Computed values

According to PBEsol, a (11-20)-oriented wurtzite indium mononitride surface (5.3 Å film) has a VBM depth below vacuum of 5.29 eV. According to LDA, orthorhombic GeSe2 (germanium(IV) selenide) [#43] has a formation energy from the elements of -0.19 eV/atom. Measurements on GeSe2 (phase not stated) find a formation enthalpy of -93.2 kJ/mol (single crystal, 298.15 K, mean of two discrepant calorimetric methods, uncertainty 12 kJ/mol, fluorine combustion). At the SCAN level, a nanosheet of Ga2In4S5Se (remark: doubtful: it includes the strain energy of another functional's geometry) shows a mixing energy relative to isostructural In2GaSe3 and In2GaS3 sheets of -0.513 meV atom⁻¹. According to HSE06@PBE, Te_S in hexagonal WS2 (tungsten(IV) sulfide) [#194] (1 in 16) has a computed widest DOS gap near the Fermi level EF of 1.292 eV and a computed ε(lowest unoccupied) − ε(highest occupied) of 1.292 eV. Measurements on undoped WS2 (P63/mmc) find a band gap of 1.4 eV (indirect, bulk). At the PBEsol level, rock-salt burnt lime shows a formation energy from the elements of -3.07 eV/atom. In experiments on it, the formation enthalpy is -634.29 kJ/mol (298 K). At the PBE level, a (001)-oriented orthorhombic C3HfTa2 surface [#71] (9.6 Å film) shows a surface energy per unit area of 3.63 J m-2. According to LAK, a neutral H interstitial in SiGe [P1] (32-atom cell, Si-rich) (remark: doubtful: it includes the strain energy of another functional's geometry) has a formation energy E_f of 1.82 eV. According to r2SCAN, C14 Os2Zr has an a-axis length of 5.199 angstrom, a lattice constant c of 8.583 angstrom, a density of 15.59 g cm⁻³, a mean nearest-neighbor separation of 2.708 angstrom and a minimum distance between any two atoms of 2.508 angstrom. In experiments on it, a = 5.219, c = 8.538 Å (C14). According to PBEsol, a (100)-oriented monoclinic AgIn surface [#12] (14.3 Å film) has a near-Fermi-level density of states (DOS, window half-width ≈ 0.2 eV) of 0.308 states/eV per atom. At the WC level, tetragonal BiNb [#109] shows a computed E_gap of 0.00 eV. According to PBE, a (110)-oriented CsCl-type AgSc surface (7.3 Å film) has a near-Fermi-level density of states (DOS, window half-width ≈ 0.2 eV) of 1.260 states/eV per atom. At the PBEsol level, the (0001) surface of hcp Fe [P63/mmc] (5.7 Å film) (remark: doubtful) shows a work function φ of 4.42 eV. When Fe (Im-3m) is measured, the work function is 4.63 eV (photoelectric threshold). According to LDA, Se_Te in NiAs-type magnesium telluride [#194] (1 in 24) (remark: doubtful: it includes the strain energy of another functional's geometry) has a substitutional energy of -0.65 eV. According to r2SCAN, C_N (next to 1 Ge and 3 Si) in orthorhombic GeN4Si2 [#74] (1 in 16) has an a-axis length of 5.602 angstrom, a b of 5.618 angstrom, a lattice constant c of 7.920 angstrom, a ⟨dNN⟩ (dopant site, 4-fold coordination) of 1.943 angstrom and a volume change per atom of 1.209 %. According to HSEsol, a (100)-oriented ferroelectric orthorhombic hafnium(IV) oxide surface (10.4 Å film) has a VBM depth below vacuum of 8.34 eV. According to LDA, a (11-20)-oriented rhombohedral CoCu surface [#166] (8.6 Å film) has a work function φ of 4.83 eV. According to PBEsol, tetragonal LaMn2Si2 [#139] has an a-axis length of 3.966 angstrom, a lattice constant c of 10.51 angstrom, a density of 6.128 g cm⁻³, a mean nearest-neighbor separation of 2.509 angstrom and a minimum distance between any two atoms of 2.358 angstrom. In experiments on LaMn2Si2 (I4/mmm), a = 4.114, c = 10.611 Å (diffraction). According to PBE, cubic NiS (nickel sulphide) [#225] has a volume per atom of 13.3 Å^3/atom. In the lab, NiS (R3m) shows a volume of 13.96 Å³/atom (diffraction). According to PBEsol, MgZn3O4 [Pm] has a computed widest DOS gap near the Fermi level EF of 1.060 eV and a computed ε(lowest unoccupied) − ε(highest occupied) of 1.060 eV. When MgZn3O4 (alloy, P63mc) is measured, the band gap is 3.83 eV (film, optical absorption). According to PBE, trigonal Co2Ni9Pt [#164] has a density of 10.24 g cm⁻³, a mean nearest-neighbor separation of 2.484 angstrom, an a-axis length of 5.050 angstrom, a lattice constant c of 6.173 angstrom and an average distance d_avg from Co to the 12 nearest atoms of 2.511 angstrom. According to PBE+D3(BJ), a nanosheet of 6R-tantalum(IV) selenide (3 layers) (remark: doubtful) has a work function φ of 4.71 eV. Measurements on TaSe2 (P63/mmc) find a work function of 5.5 eV (film, 4 layers, in-situ ultraviolet photoemission). At the HSE06@PBE level, a (0001)-oriented quartz-type germanium(IV) oxide surface (5.8 Å film) shows a VBM depth below vacuum of 9.59 eV. At the r2SCAN level, the (11-20) surface of rhombohedral Cs2O (dicesium oxide) [#166] (6.4 Å film) shows an electron affinity (EA) of 1.29 eV. Experimentally, Cs2O (R-3m) has an electron affinity of 0.6 eV. According to HSE06@PBE, a sheet of In4Se3S [C2/m] (2 layers) has a computed E_gap of 1.85 eV.